Calculated properties

We ran DFT (PBEsol) on the Ti₂Ga(101̄0) surface [P6₃/mmc, #194] (11.6 Å thick layer) and found that its surface energy is 2.35 J m⁻².

We ran DFT (PBEsol) on rutile-type vanadium(II) fluoride and found that its magnetic moment is 1.00 μB/atom.

We ran PBE+D3(BJ) on the (110) surface of CsRbSnBr6 [F-43m] (11.8 Å film) and found that its ionization potential (IP) is 6.32 eV.

When H₂Zn₄AsPO₁₀ [P1, #1] is calculated with DFT (r2SCAN) (remark: doubtful), the hole effective mass (harmonic mean over directions) is 3.149 m0.

We ran DFT (LDA) on the (010) surface of YVSi2 [Pmc21] (5.4 Å film) and found that its DOS within ~0.2 eV of E_F is 1.337 states/eV per atom.

When the Pd₃CuSn₄(101̄0) surface [P3̄m1, #164] (10.7 Å thick layer) is calculated with DFT (PBEsol) (remark: doubtful: it includes the strain energy of another functional's geometry), the surface energy is 1.02 J m⁻².

We ran DFT (LDA) on the (010) surface of MgZn2S3 [Cc] (17.2 Å film) and found that its EA is 3.65 eV.

We ran mBJ on BaSrZr₂O₆ [Amm2, #38] (remark: doubtful) and found that its hole effective mass (harmonic mean over directions) is 1.619 m0.

We ran DFT (PBE) on Ti2SiGe [Pmmm] (under -1.2% of biaxial strain in the (100) plane (on the ordered crystal's own axes)) and found that its lattice parameter a is 3.707 angstrom, its unit-cell edge length b is 3.745 angstrom and its c lattice constant is 4.393 angstrom.

We ran DFT (r2SCAN) on the Ag₂NiSn(1 0 0) surface [P4/nmm, #129] (6.3 Å thick layer) and found that its DOS within ~0.2 eV of E_F is 0.595 states/eV per atom.

We ran MACE-MPA-0 (machine-learned potential) on La5YTa2O14 [C2/m] and found that its G_VRH is 66.00 GPa, its VRH Young's modulus is 168.7 GPa, its highest Gamma-point phonon wavenumber of the calculated cell is 839.6 1/cm, its Poisson's ratio (Voigt–Reuss–Hill average) is 0.278, its polycrystalline P-wave velocity is 5.574 km s⁻¹ and its isotropic aggregate V_S is 3.092 km s⁻¹.

We ran LAK on the Al₃PAs₂(0 1 0) surface [Imm2, #44] (18.0 Å thick layer) and found that its computed direct gap E_g,dir is 2.063 eV.

We ran PET-MAD-S 1.6 (machine-learned potential) on Li₂La₂Si₂Ge [Cmc2₁, #36] and found that its atomic volume is 21.4 Å³/atom.

We ran DFT (PBEsol) on the Sr₂TiSnO₆(1 0 0) surface [I4/m, #87] (11.2 Å thick layer) and found that its surface energy is 1.13 J m⁻².

When rutile VO2 [P42/mnm] is calculated with RPBE (remark: doubtful: it includes the strain energy of another functional's geometry), the formation energy from the elements is -2.19 eV atom⁻¹. When it is measured, the formation enthalpy is -713 kJ/mol, or -2.46 eV/atom (tetragonal).

We ran DFT (PBE) on Ga₂CO [P3m1, #156] and found that its formation energy from the elements is -0.46 eV atom⁻¹.

We ran DFT (r2SCAN) on an In dopant on an Al site (In_Al) (site 1 of 2) in D022 vanadium trialuminide (1/27 substitution) and found that its lattice parameter a is 3.763 angstrom, its c lattice constant is 8.277 angstrom, its average nearest-neighbor distance at the 12-coordinate dopant site is 2.797 angstrom and its change in cell volume per atom is 1.439 %.

When a K dopant on an Ag site (KAg) in silver tetrafluoroaurate [Fmmm, #69] (1/4 substitution) is calculated with DFT (r2SCAN), the substitutional energy is -3.96 eV.

When 3R-TaS2 [R3m] is calculated with r2SCAN+D3(BJ), the lattice parameter a is 3.321 angstrom, the c lattice constant is 18.30 angstrom, the ρ is 6.984 g/cm^3, the average nearest-neighbor distance is 2.466 angstrom and the average layer-to-layer distance is 6.101 angstrom. As measured, it has a = 3.32, c = 17.94 Å (3-layer polytype, powder X-ray diffraction). As measured, TaS2 (phase not stated) has a density of 6.86 g/cm³.

We ran DFT (LDA) on VSn₂S₃Se₃ [Cm, #8] (remark: doubtful) and found that its formation energy from the elements is -0.53 eV atom⁻¹.

When a Hf dopant on a Zr site (HfZr) in ZrTiSi₄ [F222, #22] (16.7% Hf doping) is calculated with LAK, the DOS within ~0.4 eV of E_F is 0.325 states/eV per atom.

We ran DFT (PBE) on As substituting for Si in SrSi2 [P4132] (1 in 16) and found that its substitutional energy is -0.15 eV.

We ran DFT (PBE) on CSi3 [R-3] and found that its computed band gap is 0.00 eV.

When the InAlO₃(101̄0) surface [P6₃/mmc, #194] (11.3 Å thick layer) is calculated with DFT (r2SCAN), the ionization potential (IP) is 5.74 eV.